DFT results

* Cs2ClBr (P4/mmm), (001)-plane biaxial strain: +3.6%: DFT-PBEsol (remark: without LO-TO splitting) highest zone-center phonon 113 cm⁻¹
* Ta3W2C5 (I4/mmm), (001)-plane biaxial strain: +1.6%: PET-OMAD-S (machine-learned potential) energy relative to the unstrained cell 11.55 meV/atom, mean in-plane stress, positive in tension 10.48 GPa
* B-Ta2O5 (C2/c): DFT-PBEsol volume 12 Å³ per atom; vs experiment: Ta2O5 (Pmmm): volume 12.73 Å³/atom (diffraction)
* GeSiO4 (Cmmm): SevenNet-l3i5 (machine-learned potential) lowest optical phonon at the zone centre (negative if imaginary) 190.3 cm⁻¹
* WMoSSe3 (P3m1): GLLB-SC computed smallest direct gap 1.807 eV
* VCo2NiSi2 (Pmc21), (001)-plane biaxial strain: +1.6%: DFT-PBE density of states within about 0.4 eV of the Fermi level 0.927 states/eV per atom, spin polarisation near the Fermi level 15.40 %, largest spin moment on one atom 0.951 μB, energy relative to the unstrained cell 5.156 meV/atom, mean in-plane stress, positive in tension 4.184 GPa
* Ga2SeS, 2D sheet: PET-OMAD-S (machine-learned potential) formation energy -0.6 eV per atom
* KO3Br (R3m), (0001)-plane biaxial strain: -2%: DFT-PBE strain normal to the (0001) plane 2.224 %
* anatase (titanium dioxide): vdW-DF-C09 computed smallest direct gap 2.451 eV; vs experiment: smallest direct gap 3.5 eV (anatase)
* Ba2HfTiO6 (Fm-3m): DFT-PBE (remark: doubtful: it includes the strain energy of another functional's geometry) energy relative to the Pmm2 order -0.636 meV/atom
* MnFeNi6 (P4/mmm): PET-OMat-S (machine-learned potential) lowest optical phonon at the zone centre (negative if imaginary) 88.79 cm⁻¹
* VMn2Tl (Fm-3m): DFT-PBEsol (remark: doubtful; without LO-TO splitting) highest zone-center phonon 220 cm⁻¹
* wurtzite boron nitride: GW (G0W0 from PBEsol) computed smallest direct gap 10.16 eV; vs experiment: BN (hexagonal (layered), P63/mmc): smallest direct gap 6.42 eV (film, 300 K, photocurrent excitation spectroscopy)
* WP (tungsten phosphide) (P63/mmc): DFT (r2SCAN) volume 14 Å³ per atom; vs experiment: WP (Pnma): volume 14.39 Å³/atom (diffraction)
* cubic perovskite lead hafnate, pressurized to 16 GPa: DFT (r2SCAN) volume 13 Å³ per atom; vs experiment: PbHfO3 (Pbam) at ambient pressure: volume 14.12 Å³/atom (diffraction)
* BiGe2SbTe5 (P3m1): DFT (r2SCAN) electron effective mass 0.12 electron masses
* Li4ReO4 (I4/m): CHGNet 0.3.0 (machine-learned potential) (remark: doubtful: it relaxed to a cell whose proportions differ from the given one's by over 8%) bulk modulus 124 GPa
* BaTiPCl (R3m): PW91 volume 24 Å³ per atom
* AgBiPCl (Pm), at 1.5 GPa: DFT-PBE density of states within about 0.2 eV of the Fermi level 0.207 states/eV per atom
* RuO4 (ruthenium tetroxide) (P-43n), (111)-plane biaxial strain: -2.4%: r2SCAN+D3(BJ) energy relative to the unstrained cell 2.820 meV/atom, mean in-plane stress, positive in tension -1.079 GPa
* In5GaP2Sb4 (Cm): DFT-PBE volume 32 Å³ per atom
* Mn2SnMoO7 (Cm), (001)-plane biaxial strain: +1%: DFT (LDA) (remark: doubtful: the gap is so narrow that the bands may be inverted) hole mass (harmonic mean over directions) 1.629 m_e
* NiMn2Se4 (Fd-3m), -0.75% [001] uniaxial strain: DFT-PBE (remark: doubtful) volume 19 Å³ per atom
* B4 zinc oxide: GW (G0W0 from PBE) computed smallest direct gap 1.942 eV; vs experiment: band gap 3.4 eV (298 K)